We ran PBE on the aluminum gallium nitride AlGaN2 (P3m1) (at 3 GPa) and found that its unit-cell parameter a is 3.158 Å, its c-axis length is 5.120 Å, its mass density is 4.682 g/cm^3, its ⟨d_NN⟩ is 1.914 Å and its mean distance d_avg of the 4 nearest atoms from the Al site is 1.909 Å.
We ran PW91 on the sodium potassium sulfide NaK3S2 (Fd-3m) and found that its computed E_gap is 1.95 eV.
We ran optB88-vdW on the nickel gallium silicide Ni6GaSi (P4/mmm) (-1% [110] uniaxial strain) and found that its computed E_gap is 0.00 eV.
When TiSn2S6 (P-3m1) (-1.2% biaxial strain in the (0001) plane) is calculated with PBE+D3(BJ), the strain perpendicular to the (0001) plane is 0.810 %.
We ran r2SCAN on Y3In4N7 (C2/m) and found that its cell volume per atom is 13.5 A^3/atom.
We ran PET-MAD-S 1.6+D3(BJ) (machine-learned potential) on RbSnBr3 (rubidium tin tribromide) (Pm-3m) (+0.5% equibiaxial strain in (111)) and found that its cell volume per atom is 38.4 A^3/atom.
We ran vdW-DF-C09 on MgAg2Al (Fm-3m) and found that its mean density of states in a window of roughly ±0.2 eV centred on E_F is 0.205 states/eV per atom, its average Fermi velocity is 13.53 10⁵ m/s, its polycrystalline shear modulus in the Voigt-Reuss-Hill approximation is 37.60 GPa, its E_VRH is 99.27 GPa, its single-crystal elastic constant C11 is 111.8 GPa and its single-crystal elastic constant C12 is 81.99 GPa.
As measured, CrBr2 (monoclinic, C2/m) has a formation enthalpy of -72.2 kcal/mol (298 K). We ran PET-OMat-S (machine-learned potential) on CrBr2 (chromous bromide) (P-3m1) (remark: doubtful: it includes the strain energy of another functional's geometry) and found that its E_form is -0.73 eV per atom.
When unstrained WO3 (P21/c) is measured, the volume is 13.24 Å³/atom (diffraction). When WO3 (tungstia) (Pm-3m) (-1.6% equibiaxial strain in (111)) is calculated with PET-OMAD-S (machine-learned potential), the cell volume per atom is 13.6 A^3/atom.
We ran rev-vdW-DF2 on CoCu intermetallic (R-3m) (remark: doubtful: it includes the strain energy of another functional's geometry) and found that its total-energy difference E − E_C2/m is 3.90 meV/atom.
When MoWS2Se2 (P-6m2) (-1.5% equibiaxial strain in (0001)) is calculated with GFN1-xTB (tight binding) (remark: doubtful: it relaxed to a cell whose proportions differ from the given one's by over 8%), the wavenumber of the lowest-lying optical phonon at the Brillouin zone centre (negative if imaginary) is 26.07 cm-1.
When RhPtAl2 intermetallic (P4/mmm) (lattice fixed to that of RhNiAl2) is calculated with LDA, the mean density of states in a window of roughly ±0.2 eV centred on E_F is 0.514 states/eV per atom and the average Fermi velocity is 4.903 10⁵ m/s.
When the magnesium zinc oxide MgZn2O3 (C2) is calculated with PBE, the cell volume per atom is 12.4 A^3/atom.
When PCl3 (phosphorus(III) chloride) (P63) is calculated with LDA, the cell volume per atom is 22.6 A^3/atom.
We ran GLLB-SC on the potassium tin telluride K2SnTe3 (Cmce) (-0.75% equibiaxial strain in (010)) and found that its computed E_gap is 1.96 eV.
We ran HSE06 on HgGeS2 (P-6m2) (lattice fixed to that of HgSnS2) and found that its computed E_gap is 0.00 eV.
We ran PBE+U on the cesium gadolinium zinc telluride CsGdZnTe3 (P21/m) and found that its unit-cell parameter a is 4.476 Å, its unit-cell edge length b is 11.85 Å, its c-axis length is 8.949 Å and its conventional unit cell angle β is 104.5 deg.
When pyrochlore lead pyrotantalate is calculated with PBE (remark: doubtful), the m_h* (harmonic average over directions) is 2.153 m_e.
We ran EAM (force field) on PtNi3 intermetallic (R-3m) and found that its cell volume per atom is 11.8 A^3/atom.
When AlBN2 (P-6m2) (at 1 GPa) is calculated with PBE+D3(BJ) (remark: without LO-TO splitting), the highest optical phonon frequency at Γ is 1239 cm-1.
When Sc2InYN4 (P2/m) is calculated with rev-vdW-DF2, the CBM effective mass is 0.28 m_e.
When the lead zirconium niobium oxide Pb3ZrNb2O9 (P4mm) is calculated with PBEsol, the mean density of states in a window of roughly ±0.4 eV centred on E_F is 0.289 states/eV per atom.
When PdNi2 intermetallic (Immm) (-0.75% [001] uniaxial strain) is calculated with PBE, the mean density of states in a window of roughly ±0.2 eV centred on E_F is 1.674 states/eV per atom, the average Fermi velocity is 2.384 10⁵ m/s, the spin polarization P close to the Fermi level is -82.27 %, the highest spin magnetic moment among all atomic sites is 0.804 μ_B and the energy relative to the unstrained structure is 0.354 meV/atom.
We ran r2SCAN on KMn4O5F (P-4m2) and found that its net magnetic moment μ is 0.00 μ_B/atom.